* ordered Sn$_{0.5}$Ge$_{0.5}$ [#44]: PET-MAD-S 1.6+D3(BJ) (machine-learned potential) volume 28.6 Å^3/atom
* K2SrCdBiSb [I212121]: HSE06 volume 38.1 Å^3/atom
* Al$_{2}$GaP$_{2}$Sb [#119]: SCAN volume 23.1 Å^3/atom
* Ti$_{3}$WPd$_{2}$ intermetallic [#65]: r2SCAN+SOC volume 15.6 Å^3/atom
* CsMgZnBO3Br2 [R3]: vdW-DF-cx volume 25.2 Å^3/atom
* ScAsS$_{4}$ [#2]: r2SCAN+D3(BJ)-ATM volume 22.9 Å^3/atom
* ordered CuGaSe$_{1.5}$Te$_{0.5}$ [#5]: HSE06 volume 23.5 Å^3/atom
* ZnInAl intermetallic [#129]: r2SCAN+D3(BJ) volume 18.5 Å^3/atom
* Ni2SnGe3 [Pn-3m]: HSE06 volume 16.5 Å^3/atom
* 3R-TaS$_{2}$ [#160], biaxial ε$_{∥}$ = +1%, (0001) plane: rev-vdW-DF2 volume 19.5 Å^3/atom; vs lab value: unstrained TaS2 (Fmm2): volume 35.06 Å³/atom (diffraction)
* TaLaCaSrO$_{6}$ [#8]: OFR2 volume 14.5 Å^3/atom
* gallium aluminum arsenide GaAl$_{2}$As$_{3}$ [#156]: PET-MAD-S 1.6 (machine-learned potential) volume 22.9 Å^3/atom
* ordered Ga$_{0.2}$Al$_{0.8}$As$_{0.2}$Sb$_{0.8}$ [#160], biaxial ε$_{∥}$ = -3%, (0001) plane: HSE06 volume 26.8 Å^3/atom
* Rb4H2ClBr [P2/m], at 6 GPa: HSE06 volume 25.5 Å^3/atom
* cobalt germanide CoGe$_{2}$ [#58]: HSE12s volume 14.7 Å^3/atom
* Mg2HfTaN4 [P2/m]: r2SCAN volume 10.8 Å^3/atom
* Pd [Fm-3m], -1.5% biaxial strain in the (111) plane: optB86b-vdW volume 14.7 Å^3/atom; vs lab value: unstrained Pd (Fm-3m): volume 14.75 Å³/atom (diffraction)
* magnesium strontium oxide Mg$_{3}$SrO$_{4}$ [#65]: PBEsol volume 11.3 Å^3/atom
* NbPtIn intermetallic [#216]: r2SCAN-L volume 20.5 Å^3/atom
* V$_{2}$Fe intermetallic [#164], pressurized to 2.5 GPa: HSEsol volume 11.4 Å^3/atom
* In$_{2}$SSe$_{2}$ [#8]: r2SCAN volume 28.9 Å^3/atom
* Li2BaS2 [I4/mmm]: r2SCAN volume 20.3 Å^3/atom
* FeAl intermetallic [#63]: PET-OMat-S (machine-learned potential) volume 12.8 Å^3/atom; vs lab value: FeAl (Pm-3m): volume 12.32 Å³/atom (diffraction)
* gold aluminum selenide AuAlSe$_{2}$ [#166]: MS-PBEl volume 23.3 Å^3/atom
* CaIrO3-type MgGeO$_{3}$, biaxial ε$_{∥}$ = +0.5%, (100) plane: PBEsol volume 9.3 Å^3/atom; vs lab value: unstrained MgGeO3 (C2/c): volume 10.88 Å³/atom (293 K, diffraction)
* beta′-MoO$_{3}$ [#14], biaxial ε$_{∥}$ = -2%, (001) plane: r2SCAN volume 13.0 Å^3/atom; vs lab value: unstrained MoO3 (P21/c): volume 13.34 Å³/atom (diffraction)
* Nb3Sb [Pm-3n], at 4 GPa: PET-OMAD-S (machine-learned potential) volume 17.6 Å^3/atom; vs lab value: Nb3Sb (Pm-3n) at ambient pressure: volume 18.19 Å³/atom (diffraction)
* ordered CdSnP$_{0.5}$Sb$_{1.5}$ [#5]: r2SCAN volume 32.3 Å^3/atom
* Pt$_{3}$Au$_{6}$ZnHg$_{2}$ intermetallic [#35], biaxial ε$_{∥}$ = +1%, (100) plane: HSE06 volume 17.3 Å^3/atom
* PtCoO2 [R-3m], at 10 GPa: LDA volume 9.5 Å^3/atom
* KGeSb [#156]: MS2 volume 31.6 Å^3/atom
* gallium copper oxide GaCuO$_{2}$ [#12]: MS-B86bl volume 11.2 Å^3/atom; vs lab value: GaCuO2 (R-3m): volume 11.32 Å³/atom (diffraction)